Crystal & Space group & System & Theory & Remark & Result & lab value \\
\hline
LiCrP2O7 & C2 & - & r2SCAN+U & - & lowest optical vibration at Γ 50 cm⁻¹ & - \\
AgGaTe2 & I-42d & - & HSEsol & - & net magnetic moment 0.00 μB/atom & - \\
CaRhCu & Pnma & - & DFT-r2SCAN & - & density 6.30 g/cm³; energy above competing phases 184 meV/atom; cohesive energy 3.97 eV/atom; states at Fermi level 0.57 per eV per atom & - \\
orthorhombic Ca3PbS4 & Pmmm, No. 47 & - & a fit to the RPA's screening (on r2SCAN's bands) & - & inverse range of the screening 1.25 Å⁻¹ & - \\
Au3GeP7 & P21/m & - & DFT-HSE06 & - & calculated band gap 0.00 eV & - \\
monoclinic Cr3Te2S2 & C2/m, No. 12 & - & r2SCAN+DMFT at 600 K with a fixed double counting & - & resistivity's change with a tenth of the assumed scattering rate 3 %; paramagnet's power factor at 600 K by DMFT 0.1 μW/(cm K²); paramagnet's electronic thermal conductivity at 600 K by DMFT 2.8 W/(m K) & - \\
ScTi4S8 & R-3m & - & DFT-r2SCAN & the magnetic order is undecided & net magnetic moment 0.01 μB/atom & - \\
hexagonal AlTe & P63/mmc, No. 194 & - & r2SCAN+rVV10 & - & lattice thermal conductivity in its best direction at 300 K by the Boltzmann equation in r2SCAN 24.10 W/(m K) & - \\
hexagonal CaB2C6 & P6/mmm, No. 191 & temperature: 300 & Boltzmann equation in r2SCAN+rVV10 & - & mean width of the phonons, as a share of their frequency, at 300 K by the Boltzmann equation in r2SCAN 0.96 %; share of the lattice thermal conductivity that is tunnelling between modes at 300 K by the Boltzmann equation in r2SCAN 1.34 % & - \\
Rb2TiO3 & Cmce & - & HSE06 with spin-orbit coupling where it matters, at 300 K & - & density-of-states mass of the holes in HSE06 23.84 mₑ & - \\
cubic Cd6PtO8 & Fm-3m, No. 225 & - & DFT-r2SCAN & - & density 8.15 g/cm³; energy above competing phases 0 meV/atom; cohesive energy 3.49 eV/atom & - \\
Zn2GeS4 & I-42m & - & DFT-HSE06 & - & net magnetic moment 0.00 μB/atom & - \\
monoclinic NaTaS5 & P21/c, No. 14 & - & r2SCANh & - & volume 21.9 Å³/atom & - \\
tetragonal Sc5CN4 & I4/m, No. 87 & - & DFT-r2SCAN & - & density 4.18 g/cm³; energy above competing phases 101 meV/atom; cohesive energy 6.45 eV/atom; states at Fermi level 0.28 per eV per atom & - \\
ZnIn2Se4 & I-4 & - & AMSET without the carriers' screening of phonons (r2SCAN's bands fitted to HSE06's, with spin-orbit coupling) & - & share of polar phonons in the pure crystal's scattering of electrons at 600 K 97 %; ratio of the best axis's peak power factor with electrons at 600 K by AMSET to the worst axis's at that doping 1.2; peak power factor with electrons at 600 K by AMSET along the best axis 4.3 μW/(cm K²); conductivity with 10¹⁹ electrons per cm³ at 600 K by AMSET 131 S/cm; mobility with 10¹⁹ electrons per cm³ at 600 K by AMSET 82 cm²/(V s) & - \\
Sr2PdCu & P21/m & - & phonons alone in r2SCAN, at 300 K & - & mean free path of electrons at 300 K in r2SCAN 16.9 nm & - \\
cubic Sr4Ta6O19 & I23, No. 197 & - & DD-r2SCANH with spin-orbit coupling & - & excess of the least direct gap over the band gap by DD-r2SCANH 0.00 eV & - \\
monoclinic MnScO3 & P21/c, No. 14 & - & DFT-r2SCAN & - & net magnetic moment 0.00 μB/atom & - \\
tetragonal BiU2ON & I-4m2, No. 119 & - & DFT-r2SCAN & - & net magnetic moment 0.80 μB/atom & - \\
NaFe4Sb12 & Im-3 & - & DFT-r2SCAN & - & largest atomic moment 1.64 μB; magnetisation 0.00 T; size of the spin polarisation at Fermi level 0.00 %; lead of parallel spins over the best other order -48 meV per magnetic atom & ordered moment = 0.6 μB (filled skutterudite, powder, for Fe, 2 K, neutron diffraction) \\
orthorhombic Ta6W5Fe & Immm, No. 71 & - & DFT-r2SCAN & - & shear modulus 90 GPa; Young's modulus 240 GPa & - \\
monoclinic VP2O7 & C2/c, No. 15 & - & r2SCAN+U & - & volume 12.1 Å³/atom & volume = 12.21 Å³/atom (diffraction) \\
triclinic Ti8O13 & P-1, No. 2 & - & r2SCAN+U+rVV10 & - & bulk modulus 185 GPa & - \\
tetragonal Sr3AlSbO7 & I4mm, No. 107 & - & DFT-HSE06 & - & volume 13.1 Å³/atom & - \\